Calculated properties

Within r2SCAN, ScPtSn in F-43m is found to have a mean atomic volume of 21.6 A^3/atom. Experimentally, ScPtSn (P-62c) has a volume of 19.13 Å³/atom (diffraction).
Within HSE06, Pt3Cu in I4/mmm (on the lattice of Co3Cu) (remark: without LO-TO splitting) is found to have a top zone-centre optical mode of 302 cm^-1.
Within LDA, Hf2S3Se in Pm, No. 6 is found to have a mean atomic volume of 21.3 A^3/atom.
Within r2SCAN, Si5C in P3m1, No. 156 (-1.6% equibiaxial strain in (0001)) is found to have a computed bandgap energy of 0.00 eV.